Q: What does r²SCAN give for trigonal Na₃CaB₆C₆ in P312?
A: The V/N is 10.5 Å^3/atom.

Q: What does r²SCAN give for rhombohedral Ru₃IrHgSb₉Te₃ in R3?
A: The V/N is 24.2 Å^3/atom.

Q: What does HSE06 give for trigonal Mg₆ZrS₈ in P3̄m1?
A: The V/N is 18.8 Å^3/atom.

Task: estimate the r2SCANh result for LiSr2Al(CN2)4 in Pbcn.
Answer: V/N 13.0 Å^3/atom

Q: What does r²SCAN give for rhombohedral LaZrN₂ in R3̄m?
A: The V/N is 14.6 Å^3/atom.

Task: estimate the HSE06 result for orthorhombic PtSiS in Pbca.
Answer: V/N 16.3 Å^3/atom

Q: What does PBEsol give for Sc3Zr3CoIn2 in P-62m?
A: The V/N is 20.9 Å^3/atom.

Task: estimate the r²SCAN result for tetragonal SrRhSi₃ in I4mm.
Answer: V/N 18.1 Å^3/atom

Task: estimate the r²SCAN result for monoclinic MoNF in Pc.
Answer: V/N 12.4 Å^3/atom

Q: What does revTPSS give for MgTcC2 in R-3m?
A: The V/N is 10.3 Å^3/atom.

Task: estimate the r²SCAN result for Ta2WAu3 in P4/mmm.
Answer: V/N 17.2 Å^3/atom

Q: What does r2SCAN+rVV10 give for rhombohedral SbOCl in R3̄?
A: The V/N is 23.9 Å^3/atom.
As measured, SbOCl (P21/c) has a volume of 22.66 Å³/atom (diffraction).

Q: What does r²SCAN give for tetragonal CaFeN in P4/mmm?
A: The V/N is 15.7 Å^3/atom.

Q: What does r2SCAN+rVV10 give for rhombohedral Tl₃SbS₃ in R3m?
A: The V/N is 27.6 Å^3/atom.

Task: estimate the r2SCAN+rVV10 result for AgAuSiSe3 in Cc.
Answer: V/N 24.3 Å^3/atom

Q: What does HSE06 give for monoclinic Ba₃Sr₂Ge₂N₆ in C2/c?
A: The V/N is 19.0 Å^3/atom.